First-principles data

| formula | space group | system | experiment | theory | computed minimum direct band gap [eV] |
|---|---|---|---|---|---|
| h-boron nitride | #194 | +1.2% biaxial strain in the (0001) plane | BN (hexagonal layered, P63/mmc): smallest direct gap = 6.36 eV (film, 300 K, photocurrent excitation spectroscopy) | HSE06 | 5.885 |
| silver aluminum disulfide | #156 | +1% biaxial strain in the (10-10) plane, other dimensions held | unstrained AgAlS2 (chalcopyrite, I-42d): band gap = 3.13 eV | PBEsol | 1.767 |